With GLLB-SC, we obtain for KMg4PAs2 (space group P4/mmm) (at 1 GPa) (remark: doubtful) an electron effective mass of 0.38 m₀. With HSE06, we obtain for Ga₆Ni₅Mn (space group Immm) (remark: not the ground state; doubtful: it relaxed to a cell whose proportions differ from the given one's by over 8%) a mean atomic volume of 12.6 Å^3/atom. With r²SCAN, we obtain for InCuIrTa (space group F-43m) a single-crystal elastic constant C44 of 95.12 GPa and a Hill-averaged Poisson ratio of 0.425. With rVV10, we obtain for ε-Ti₂N (ε_biax = -2.4% in the (100) plane) a mean atomic volume of 12.3 Å^3/atom. Experiment gives unstrained Ti2N (P42/mnm) a volume of 12.37 Å³/atom (diffraction). With r²SCAN, we obtain for RhPbRbF₆ (space group F-43m) (4 GPa) an electron effective mass of 1.05 m₀. Calculations on Li4In2Al2Se3S5 (space group P1) (+1% biaxial strain in the (100) plane, other dimensions held) with HSE06 yield a calculated lowest direct bandgap of 3.573 eV. With LDA, we obtain for alpha-KrF₂ (space group I4/mmm) (2 GPa) an electron effective mass of 0.77 m₀. With HISS, we obtain for Ni₄ZrHf₂Sb₄ (space group I-42m) (remark: doubtful) a harmonic average of the effective mass of holes over crystal directions of 0.356 m₀. With PET-OMat-S (machine-learned potential), we obtain for Dy2S2Te (space group I4/mmm) (remark: without LO-TO splitting) a highest Γ-point phonon frequency of 326 cm⁻¹. With r²SCAN, we obtain for VRu3 (space group P63/mmc) a lattice parameter along the a axis of 5.419 Å, a lattice parameter c of 4.223 Å, a density ρ of 10.95 g/cm3, a mean nearest-neighbour distance of 2.612 Å, a shortest center-to-vertex distance in the Ru coordination polyhedron of 2.612 Å and a longest Ru–X distance (X = first-shell neighbor) of 2.756 Å. Calculations on tetragonal perovskite TiBaO₃ (ε_[110] = -2.4%, uniaxial) with GW (G₀W₀@PBE) yield a calculated lowest direct bandgap of 3.736 eV. In the lab, unstrained TiBaO3 (P4mm) shows a smallest direct gap of 3.05 eV (298 K, optical absorption). With PET-OMat-S (machine-learned potential), we obtain for Cd₂Ca₃As₄ (space group C2/m) a minimum optical phonon frequency ω_min at the Γ point (imaginary modes negative) of 48.38 cm⁻¹. With PBEsol, we obtain for GaU (space group P-6m2) an electronic density of states near the Fermi level (within about 0.4 eV) of 1.914 states/eV per atom, a DOS spin polarization near EF of 1.66 % and a total-energy difference E − E_Cmmm of -206.5 meV per atom. With PBEsol, we obtain for Ra₂SH₂ (space group I4/mmm) a minimum optical phonon frequency ω_min at the Γ point (imaginary modes negative) of 50.66 cm⁻¹, an average high-frequency dielectric constant of 5.216, a photon energy at which the absorption coefficient reaches 10 μm⁻¹ of 3.218 eV, an optical reflectivity at a wavelength of 589 nm of 19.72 %, a n at 589 nm of 2.597 and an imaginary part of the refractive index at 589 nm of 0.009. With r2SCAN+rVV10, we obtain for Ni₉PtFe₂ (space group P4/mmm) a magnetic moment of 1.06 Bohr magnetons per atom. With HSE06, we obtain for In₂LaNaI₆ (space group R3) (ε_[0001] = -3%, uniaxial) a calculated band gap of 3.48 eV. Calculations on CoNi3Cu2 (space group P3m1) with r²SCAN yield a magnetic moment of 0.61 Bohr magnetons per atom. With SCAN+rVV10, we obtain for cubic PbZrO3 (space group Pm-3m) a ΔEf of -2.73 eV atom⁻¹. Calculations on SnGe (space group C2/m) (-1.2% biaxial strain in the (010) plane) with PBEsol yield a mean atomic volume of 22.2 Å^3/atom. Calculations on Pb2HgS2Te (space group I-4m2) with AK13 yield an average high-frequency dielectric constant of 6.912 and a static refractive index n(0) averaged over directions of 2.629. Calculations on Al₅GaP₅As (space group P3m1) with r²SCAN yield a calculated lowest direct bandgap of 2.253 eV. With PET-OMAD-S (machine-learned potential), we obtain for Nb₃W₂C₅ (space group R-3m) a mean atomic volume of 10.7 Å^3/atom. With PBEsol, we obtain for V₂Ni₂O₇ (space group C2/c) (remark: not the ground state) a calculated band gap of 0.18 eV. Calculations on 3R-WS2 (space group R3m) (+4.5% shear strain between [1-100] and [11-20]) with r2SCAN+D3(BJ) yield a harmonic average of the effective mass of holes over crystal directions of 0.638 m₀, an energy relative to the unstrained structure of 11.24 meV per atom and a shearing stress of 4.445 GPa. When WS2 (single layer, P63/mmc) is measured, the hole mass is 0.39 m_e (monolayer, film, 300 K, parabolic fit of ARPES bands). With WC, we obtain for BiIn (space group P-6m2) (ε_[0001] = +1%, uniaxial) (remark: doubtful: the k-mesh, or the interpolation on it, may be too coarse) an electronic density of states near the Fermi level (within about 0.2 eV) of 0.540 states/eV per atom. With LDA, we obtain for RuMo (space group Pm-3m) a calculated band gap of 0.00 eV. In experiments on Mo0.5Ru0.5 (alloy), the band gap is 0 eV (a metal, no gap). Calculations on HfBaN₂ (space group P4/nmm) with vdW-DF-cx (remark: doubtful) yield a harmonic average of the effective mass of holes over crystal directions of 0.456 m₀. Calculations on tetragonal scheelite NbLuO₄ (+2.4% biaxial (001) strain at constant perpendicular cell length) with PBEsol (remark: doubtful: two programs disagree under PBEsol) yield an energy relative to the unstrained structure of 15.30 meV per atom. Calculations on Y₆C₂N (space group C2/m) (ε_biax = +3% in the (010) plane) with PBEsol yield an electronic density of states near the Fermi level (within about 0.2 eV) of 0.921 states/eV per atom, an energy relative to the unstrained structure of 16.50 meV per atom and an average in-plane stress (tensile positive) of 3.928 GPa. With PBEsol, we obtain for IrZr₆Sb₂ (space group P-62m) (+2.4% biaxial (0001) strain at constant perpendicular cell length) an electronic density of states near the Fermi level (within about 0.2 eV) of 0.719 states/eV per atom, an energy relative to the unstrained structure of 22.32 meV per atom and an average in-plane stress (tensile positive) of 6.715 GPa. Calculations on Ni₃Sb₂ (space group Ibam) (+2% biaxial (001) strain at constant perpendicular cell length) with LDA yield an electronic density of states near the Fermi level (within about 0.2 eV) of 0.479 states/eV per atom. With PBEsol, we obtain for AlGa₂Ni₄Y (space group R-3m) a lattice parameter along the a axis of 4.017 Å, a lattice parameter c of 24.01 Å, a density ρ of 7.277 g/cm3 and a mean nearest-neighbour distance of 2.428 Å.